| compound | symmetry | case | theory | cell volume per atom [Å³/atom] | measured |
|---|---|---|---|---|---|
| Pt2B | Fm-3m | - | MS-B86bl | 12.7 | - |
| tetragonal Ga2AlAsSb2 | No. 119 | - | HSE06 | 21.6 | - |
| trigonal TiZrTaSe6 | No. 156 | under biaxial strain of -0.75% in the (0001) plane | LDA | 20.9 | - |
| tetragonal barium metaplumbate | No. 140 | under biaxial strain of -1% in the (100) plane | MACE-MPA-0 (machine-learned potential) | 16.2 | unstrained BaPbO3 (C2/m): volume = 15.47 Å³/atom (diffraction) |
| orthorhombic CoNi3V2Si6 | No. 42 | - | r2SCAN | 13.1 | - |
| Cs2RbAlCl6 | Fm-3m | - | r2SCAN | 31.9 | - |
| rhombohedral scandium iodide (ScI3) | No. 148 | under biaxial strain of +3% in the (0001) plane | PET-OMat-S+D3(BJ) (machine-learned potential) | 38.9 | - |
| orthorhombic TaVNi6 | No. 65 | - | HSEsol | 11.1 | - |